1. Al2AsP [P-4m2], 4 + 4 superlattice: PET-OMat-S+D3(BJ) (machine-learned potential) V/N 21.5 Å3/atom
2. rhombohedral Ba2CuO2Cl [R-3m], uniaxial strain ε = +0.5% along [0001]: PET-MAD-S 1.6 (machine-learned potential) V/N 25.2 Å3/atom [expt.: unstrained Ba2CuO2Cl (R-3m): volume = 24.99 Å³/atom (diffraction)]
3. trigonal GaAl2N3 [P3m1]: DFT (PBEsol) V/N 10.8 Å3/atom
4. NaCl-type lithium hydride: PET-OMAD-S (machine-learned potential) V/N 7.8 Å3/atom [expt.: volume = 8.16 Å³/atom (diffraction)]
5. trigonal TiTaCN [P3m1]: DFT (r2SCAN) V/N 10.4 Å3/atom
6. zinc-blende ZnSe [F-43m], uniaxial strain ε = +1% along [111]: DFT (PBEsol) V/N 22.4 Å3/atom [expt.: unstrained ZnSe (F-43m): volume = 22.76 Å³/atom (diffraction)]
7. wurtzite beryllium telluride [P63mc]: revPBE+D3(BJ) V/N 21.3 Å3/atom
8. cubic gallium arsenide, under biaxial strain of -3% in the (001) plane: DFT (PBEsol) V/N 21.9 Å3/atom [expt.: unstrained GaAs (F-43m): volume = 22.59 Å³/atom (diffraction)]
9. 2H-silicon carbide: DFT (r2SCAN) V/N 10.3 Å3/atom [expt.: volume = 10.34 Å³/atom (diffraction)]
10. rock-salt zirconium nitride: DFT (PBEsol) V/N 11.8 Å3/atom [expt.: volume = 11.99 Å³/atom (diffraction)]
11. alpha-Ta2C [P-3m1], at 3 GPa: rev-vdW-DF2 V/N 13.6 Å3/atom [expt.: Ta2C (P-3m1) at ambient pressure: volume = 13.77 Å³/atom (293 K, diffraction)]
12. cubic KI (potassium iodide) [Fm-3m], at a pressure of 4 GPa: RPBE V/N 39.2 Å3/atom [expt.: KI (Fm-3m) at ambient pressure: volume = 43.78 Å³/atom (diffraction)]
13. trigonal VNbCB [P3m1]: DFT (PBEsol) V/N 10.3 Å3/atom
14. B2 YZn [Pm-3m], -2% biaxial strain in the (001) plane: SevenNet-0 (machine-learned potential) V/N 22.5 Å3/atom [expt.: unstrained YZn (Pm-3m): volume = 22.56 Å³/atom (diffraction)]
15. cubic Nb3Sb [Pm-3n]: DFT (PBEsol) V/N 18.0 Å3/atom [expt.: volume = 18.19 Å³/atom (diffraction)]
16. cristobalite-type boron phosphate, under biaxial strain of +1.5% in the (110) plane: PBEsol+D3 V/N 10.2 Å3/atom [expt.: unstrained BPO4 (I-4): volume = 10.38 Å³/atom (diffraction)]
17. NaNCO [R3m]: DFT (r2SCAN) V/N 13.8 Å3/atom [expt.: volume = 13.93 Å³/atom (diffraction)]
18. CsCl-type LiAg, under biaxial strain of -1% in the (110) plane: DFT (LDA) V/N 14.0 Å3/atom [expt.: unstrained LiAg (Pm-3m): volume = 15.90 Å³/atom (diffraction)]
19. cubic AlIn3P4 [P-43m]: DFT (PBEsol) V/N 24.0 Å3/atom
20. zinc-blende beryllium selenide: DFT (PBEsol) V/N 16.9 Å3/atom
21. cubic Ge2Si [Fm-3m]: DFT (r2SCAN) V/N 19.3 Å3/atom
22. cubic Ta3Au [Fm-3m]: DFT (PBE) V/N 17.9 Å3/atom [expt.: Ta3Au (Pm-3n): volume = 17.78 Å³/atom (diffraction)]
23. AgCuSn [R3m]: DFT (PBEsol) V/N 17.8 Å3/atom
24. ε-dititanium nitride: DFT (LDA) V/N 11.8 Å3/atom [expt.: volume = 12.37 Å³/atom (diffraction)]